Computed values

Within PET-OMAD-S (machine-learned potential), Ga₄MgBa (P6/mmm, hexagonal) is found to have an energy of formation of -0.35 eV per atom.
Within SevenNet-l3i5 (machine-learned potential), LaAuPb (P63mc) is found to have a volume of 27.8 Å³ per atom.
Within OFR2, RhCaO₃ (Cmcm, orthorhombic) is found to have a calculated band gap of 0.00 eV.
Within DFT-r2SCAN, Ti₃MoS₆Se₂ (C2/m, monoclinic) (cell parameters taken from MoSn₃S₆Se₂) is found to have a mean distance to the nearest neighbour of 2.498 Å and a mean distance from the Ti site to its 6 nearest neighbours of 2.524 Å.
Within DFT-HSE06, Ba4SbTe2I (I4/mmm) is found to have a calculated smallest direct gap of 1.275 eV.
AlPu (P4/mmm, tetragonal) was studied in OFR2, where its net moment equals 2.62 μB per atom.
Within r2SCAN-L, Ti₃HfBe₈ (Fmmm, orthorhombic) is found to have a density of states within about 0.4 eV of the Fermi level of 0.608 states/eV per atom.
baddeleyite-type TaNO (at p = 15 GPa) was studied in r2SCAN+SOC (remark: doubtful), where its hole mass (harmonic mean over directions) equals 1.266 m_e.
B₄BiAsSb₂ (Amm2, orthorhombic) (biaxially strained by +1.6% in the (001) plane, cell otherwise fixed) was studied in DFT-HSE06, where its mean distance to the nearest neighbour equals 2.198 Å, its shortest distance from As to its first shell of neighbours equals 2.136 Å and its longest distance from As to its first shell of neighbours equals 2.224 Å.
Within DFT-r2SCAN, Al₂Ru₂Ce₂C (C2/m, monoclinic) is found to have a density of states within about 0.2 eV of the Fermi level of 1.354 states/eV per atom, a spin polarisation near the Fermi level of 58.81 % and a largest spin moment on one atom of 0.716 μB.
Experiment gives CuYbGe (P63mc) a volume of 18.04 Å³/atom (diffraction). CuYbGe (P6₃/mmc, hexagonal) was studied in DFT-PBEsol, where its volume equals 17.6 Å³ per atom.
As measured, GeTe (R3m) at ambient pressure has a refractive index of 6 (polycrystal, 298 K, zero-frequency limit, electronic part only). Within mBEEF, γ-germanium monotelluride (Pnma, orthorhombic) (at p = 4 GPa) (remark: doubtful) is found to have a refractive index at 589 nm of 3.157 and an extinction coefficient at 589 nm of 6.721.